We ran PBEsol on a (101)-oriented surface of scandium oxide Sc2O (I41/amd) (thickness t = 11.9 Å) and found that its work function φ is 3.06 eV.
We ran WC+SOC on zinc monoselenide (Fm-3m) and found that its DOS within ~0.4 eV of E_F is 0.372 states/eV per atom.
When a neutral palladium-on-niobium antisite defect (Pd_Nb) (site 1 of 2) in intermetallic Ti4Nb3Pd (Pmmm) (supercell of 32 atoms) is calculated with r2SCAN, the DOS within ~0.4 eV of E_F is 1.308 states/eV per atom.
When the hafnium titanium tin sulfide Hf2TiSnS8 (P2/m) is calculated with rev-vdW-DF2, the heat of formation is -1.32 eV per atom.
When a tin dopant on a germanium site (Sn_Ge) (site 2 of 4) in tantalum vanadium germanide Ta5V5Ge6 (Amm2) (1 out of 12) is calculated with HSE06 (remark: doubtful: it includes the strain energy of another functional's geometry), the substitution energy E_sub is 1.70 eV.
When a (001)-oriented surface of scandium silver telluride ScAgTe2 (P-421m) (thickness t = 4.6 Å) is calculated with HSE06, the ionisation energy is 6.20 eV.
When dizirconium silicide (I4/mmm) is calculated with r2SCAN+SOC, the average volume per atom is 19.5 A^3/atom. Experimentally, Zr2Si (I4/mcm) has a volume of 19.39 Å³/atom (diffraction).
When intermetallic BaSr2Cu (R3m) is calculated with OFR2, the DOS within ~0.4 eV of E_F is 1.074 states/eV per atom.
We ran SOGGA on a (001)-oriented surface of yttrium nickel arsenide YNi4As2 (P42/mnm) (thickness t = 5.6 Å) and found that its DOS within ~0.2 eV of E_F is 0.949 states/eV per atom.
We ran r2SCAN+SOC on a (100)-oriented surface of barium bismuth sulfide Ba2Bi2S5 (C2/m) (thickness t = 11.8 Å) and found that its ionisation energy is 3.85 eV.
When a neutral vanadium-on-silver antisite defect in silver vanadium fluoride AgVF6 (P42/mcm) (supercell of 32 atoms) is calculated with HSE06 (remark: doubtful), the calculated widest band gap in the vicinity of the Fermi level is 1.914 eV.
When a (010)-oriented surface of iridium telluride IrTe5 (C2/m) (thickness t = 10.2 Å) is calculated with r2SCAN, the DOS within ~0.2 eV of E_F is 0.517 states/eV per atom.
When an antimony dopant on a platinum site (Sb_Pt) in α-diplatinum silicide (doped with 12.5% antimony) is calculated with HSE12s, the DOS within ~0.4 eV of E_F is 0.319 states/eV per atom.
When a (101)-oriented surface of barium aluminum silicide BaAl2Si2 (I4/mmm) (thickness t = 16.0 Å) is calculated with SOGGA, the DOS within ~0.2 eV of E_F is 0.302 states/eV per atom.
When a silicon dopant on an aluminum site (Si_Al) (site 2 of 2) in ordered In0.25Ga0.25Al0.5P (I-4) (1 out of 10) is calculated with PBEsol, the substitution energy E_sub is 1.75 eV.
We ran r2SCAN on a neutral In vacancy in Li2In2STe3 (C2) (32-atom cell) and found that its total spin moment per cell is 1 μB and its highest spin moment of any atom is 0.297 μB.